Computed values

hexagonal NiTe, under biaxial strain of -0.5% in the (0001) plane | PBE (remark: doubtful) | avg. Fermi velocity v$_F$ 4.912 10⁵ m/s
GaNbC2 in P63mc, -1.5% biaxial strain in the (11-20) plane | HSE06@PBE | calculated direct band gap 1.277 eV
InAlO3 in R3m | AM05 (remark: without LO-TO splitting) | highest-frequency Γ mode without LO–TO splitting 649 cm-1
vanadium gallium nitride (V$_2$GaN) in P6$_3$/mmc, #194, -2% axial strain in the [0001] direction | CHGNet 0.3.0 (machine-learned potential) | energy difference ΔE with respect to the unstrained lattice 1.656 meV per atom | uniaxial stress σ (positive in tension) -1.474 GPa
cubic CsPbBr3 in Pm-3m, +3% biaxial strain in the (111) plane | PBEsol | average volume per atom 41.1 Å³/atom [experimental value: unstrained CsPbBr3 (Pm-3m): volume = 40.45 Å³/atom (diffraction)]
beta-MnO$_2$ in P4$_2$/mnm, #136 | r2SCAN (remark: not the ground state; doubtful: it includes the strain energy of another functional's geometry) | formation energy per atom -2.02 eV per atom [experimental value: formation enthalpy = -520 kJ/mol (pyrolusite, 298 K)]
indium chromium fluoride (InCrF$_4$) in P$\bar{4}$3m, #215 | MACE-MPA-0 (machine-learned potential) | C$_{11}$ 23.58 GPa | C$_{12}$ 26.79 GPa | C$_{44}$ 7.92 GPa
strontium nickel gold germanide (SrNi$_2$AuGe) in P4/nmm, #129 | PBE | formation energy per atom -0.32 eV per atom
strontium aluminum niobium oxide (Sr$_2$AlNbO$_6$) in P4/mmm, #123 | PBE (remark: doubtful: it includes the strain energy of another functional's geometry) | formation energy per atom -2.89 eV per atom
HfZrS4 in P-3m1, +2.4% biaxial strain in the (0001) plane | PET-MAD-S 1.6+D3(BJ) (machine-learned potential) | energy difference ΔE with respect to the unstrained lattice 12.42 meV per atom | average in-plane normal stress (+ tensile, − compressive) 3.585 GPa
yttrium indium gallium arsenide (YIn$_2$GaAs$_4$) in Pmm2, #25 | r2SCAN | near-Fermi-level density of states (DOS, window half-width ≈ 0.2 eV) 0.466 states/eV per atom
In5GaN6 in P3m1, -0.5% uniaxial strain along [0001] | HSE06 | calculated energy gap 0.76 eV
ZrWMo4N6 in P3m1, +2.4% uniaxial strain along [1-100] | r2SCAN | near-Fermi-level density of states (DOS, window half-width ≈ 0.4 eV) 0.416 states/eV per atom | energy difference ΔE with respect to the unstrained lattice 8.082 meV per atom | uniaxial stress σ (positive in tension) 10.55 GPa
B1 OZn | PBE+D3(BJ) | calculated direct band gap 2.116 eV [experimental value: OZn (wurtzite, P63mc): band gap = 3.2 eV]
iron silicide (FeSi) in P6$_3$/mmc, #194 | PBE | average volume per atom 15.8 Å³/atom
ScInN2 in P-3m1 | PET-MAD-S 1.6 (machine-learned potential) (remark: without LO-TO splitting) | highest-frequency Γ mode without LO–TO splitting 632 cm-1
BInNP in P3m1, #156 | MACE-MPA-0 (machine-learned potential) | Voigt–Reuss–Hill shear modulus 38.68 GPa | Young's modulus E in the Hill approximation 99.29 GPa | C$_{11}$ 125.3 GPa | C$_{12}$ 36.44 GPa | C$_{13}$ 47.41 GPa | C$_{33}$ 191.1 GPa
cadmium phosphide (CdP$_2$) in I4$_1$22, #98 | revPBE | calculated energy gap 0.81 eV [experimental value: CdP2 (P43212): band gap = 2.02 eV (single crystal, 293 K)]
ordered In$_{0.5}$Ga$_{0.5}$S$_{0.375}$Se$_{0.625}$ in P3m1, #156 | PET-OMat-S+D3(BJ) (machine-learned potential) | formation energy per atom -0.54 eV per atom
O in P3$_2$21, #154 | vdW-DF-C09 (remark: doubtful) | conduction-band effective mass 2.65 m_e
intermetallic IrCu$_2$NiAl$_4$ in Pmm2, #25, at the lattice parameters of IrPt$_2$NiAl$_4$ | r2SCAN | near-Fermi-level density of states (DOS, window half-width ≈ 0.2 eV) 0.310 states/eV per atom
strontium magnesium cobalt oxide (Sr$_3$MgCoO$_6$) in R$\bar{3}$c, #167, spin-polarized, FM | PBEsol | average volume per atom 12.6 Å³/atom
zirconium titanium vanadium nitride (Zr$_2$Ti$_2$VN$_5$) in R$\bar{3}$m, #166, under biaxial strain of -1.6% in the (0001) plane | PBE | average volume per atom 10.3 Å³/atom
ordered Sr$_{0.5}$Ba$_{0.5}$ZrO$_3$ in I$\bar{4}$2m, #121 | PBE | conduction-band effective mass 0.69 m_e